Calculated properties

Task: estimate the r2SCAN+rVV10+SOC result for Ga2N5Sc2Y (space group Imm2) (on the lattice of YSc2In2N5).
Answer: conduction-band effective mass 0.17 m0

Task: estimate the PBE result for Cd2AlNbS6 (space group R3) (+1.5% biaxial strain in the (11-20) plane, other dimensions held).
Answer: conduction-band effective mass 0.33 m0

Q: What does PBEsol give for ordered Sn0.1Si0.9 (space group I-4m2) (+1% uniaxial strain along [001]) (remark: without LO-TO splitting)?
A: The ω_max(Γ) is 489 cm-1.

Q: What does PBEsol give for ordered Ge1.5Si1.5N4 (space group Imm2) (-2.25% biaxial strain in the (001) plane)?
A: The average in-plane stress (σxx + σyy)/2 (tensile > 0) is -12.25 GPa.

In the lab, GaN (F-43m) shows a C11 of 285 GPa (4.7 K, picosecond acoustics). In the lab, GaN (F-43m) shows a Young's modulus of 293 GPa (film, Berkovich nanoindentation), a C12 of 149 GPa (film, 515 nm, 295 K, surface Brillouin scattering) and a C44 of 157.7 GPa (film, 515 nm, 295 K, surface Brillouin scattering). In the lab, GaN (P63mc) shows a shear modulus of 123 GPa (isotropic average of measured elastic constants).
Q: What does PBEsol give for zincblende GaN (space group F-43m)?
A: The arithmetic mean of the Voigt and Reuss shear moduli is 105.7 GPa, the VRH Young's modulus is 267.1 GPa, the elastic constant C11 is 270.4 GPa, the elastic constant C12 is 147.2 GPa and the elastic constant C44 is 151.6 GPa.

Q: What does PBE give for HfN3TiZr (space group P3m1) (-0.75% biaxial strain in the (0001) plane)?
A: The calculated VBM–CBM gap is 0.00 eV.

Q: What does LDA give for CdLi3 (space group Fm-3m) (on the lattice of Li3Pt)?
A: The N(E) within ~0.2 eV of EF is 0.363 states/eV per atom and the average vF is 8.707 10⁵ m/s.

Q: What does vdW-DF-C09 give for GeN4Si2 (space group P2_1/m) (at 15 GPa)?
A: The conduction-band effective mass is 0.48 m0.

Task: estimate the PBEsol result for Al2Mo (space group Fm-3m).
Answer: formation energy from the elements 0.50 eV per atom

In experiments on ZnSe (F-43m), the highest zone-centre phonon is 207 cm⁻¹ (zincblende, Raman scattering).
Q: What does PBEsol give for zinc-blende ZnSe (space group F-43m) (remark: without LO-TO splitting)?
A: The ω_max(Γ) is 210 cm-1.

Q: What does PBEsol+D3(BJ) give for ordered In0.5Al0.5P0.5As0.5 (space group R3m) (+3% biaxial strain in the (0001) plane)?
A: The energy difference ΔE with respect to the unstrained lattice is 18.49 meV atom⁻¹ and the average in-plane stress (σxx + σyy)/2 (tensile > 0) is 4.085 GPa.

Task: estimate the MACE-MPA-0 (machine-learned potential) result for ordered W0.5Mo0.5O3 (space group P4/mmm) (at 4 GPa).
Answer: V/N 14.1 Å³ per atom

Task: estimate the B3LYP result for ordered Ge0.25Si0.75 (space group P-4m2) (+3% biaxial strain in the (100) plane).
Answer: calculated smallest valence-to-conduction band gap at the same k-point 1.765 eV

Q: What does optB88-vdW give for BaO6PbSn2 (space group Amm2) (remark: without LO-TO splitting)?
A: The ω_max(Γ) is 670 cm-1.

Q: What does WC give for LiRuZn2 (space group Fm-3m) (on the lattice of ScRuZn2)?
A: The average vF is 4.224 10⁵ m/s.

Measurements on CdSe (P63mc) find a band gap of 1.74 eV (300 K).
Task: estimate the LDA result for wurtzite CdSe (space group P63mc).
Answer: calculated VBM–CBM gap 0.61 eV

Task: estimate the PBE result for BGaN4Sc2 (space group Imm2) (remark: doubtful: it includes the strain energy of another functional's geometry).
Answer: formation energy from the elements -0.75 eV per atom

Task: estimate the optB88-vdW result for Ba2Cu3LaO7 (space group Pmmm) (-3% uniaxial strain along [001], other dimensions held).
Answer: calculated VBM–CBM gap 0.00 eV

Experimentally, CoFe (Pm-3m) has a volume of 11.66 Å³/atom (diffraction).
Task: estimate the PBEsol result for CoFe (space group R-3m).
Answer: V/N 10.7 Å³ per atom

Q: What does revTPSS give for MgVAsO6 (space group Cm) (remark: doubtful: it includes the strain energy of another functional's geometry)?
A: The formation energy from the elements is -1.91 eV per atom.

Task: estimate the LDA result for a freestanding sheet of BrGe2P (+2.4% uniaxial strain along a shortest lattice vector, other dimensions held).
Answer: harmonic mean of the directional hole effective masses 0.322 m0

Q: What does PBE+U give for CrO10Sr5V2 (space group Cm)?
A: The formation energy from the elements is -2.85 eV per atom.

Q: What does PBEsol give for CHf4N7Ti4 (space group Amm2) (at 10 GPa)?
A: The first-shell Hf bond distance (max.) is 2.223 Å and the relative change in volume ΔV/V0 is -3.258 %.

Q: What does LDA give for PbSiSe3 (space group R3m) (+1.6% biaxial strain in the (0001) plane, other dimensions held)?
A: The N(E) within ~0.2 eV of EF is 0.268 states/eV per atom.

Task: estimate the PBEsol result for ordered Cd0.5Zn0.5Se (space group P3m1).
Answer: softest optical mode frequency at q = 0 (negative if unstable) 39.32 cm-1

As measured, Ni3Fe (Pm-3m) has a saturation moment per atom of 1.183 μB (magnetic induction).
Task: estimate the LDA result for L12 Ni3Fe (space group Pm-3m).
Answer: magnetic moment per atom 1.15 Bohr magnetons per atom

Task: estimate the LDA result for SnGeSiN4 (space group P21/m) (-3% biaxial strain in the (001) plane).
Answer: first-shell Sn bond distance (max.) 2.019 Å and strain component in the direction normal to (001) 2.600 %

Q: What does PBE+U give for Eu3Ga2Ni6 (space group Im-3m)?
A: The V/N is 17.1 Å³ per atom.

Q: What does B3LYP give for Ge3Si2Sn (space group P3m1) (+1% uniaxial strain along [0001])?
A: The calculated smallest valence-to-conduction band gap at the same k-point is 1.094 eV.

Q: What does rev-vdW-DF2 give for WNbSe2Te2 (space group P3m1) (+0.8% biaxial strain in the (0001) plane)?
A: The V/N is 24.1 Å³ per atom.

Task: estimate the MACE-MPA-0 (machine-learned potential) result for CHfN2Ti2 (space group I4mm).
Answer: incompressibility 277 GPa

Q: What does LDA give for ordered Hf0.5Zr0.5O2 (space group P-4m2) (+1.6% biaxial strain in the (001) plane) (remark: doubtful)?
A: The harmonic mean of the directional hole effective masses is 1.423 m0.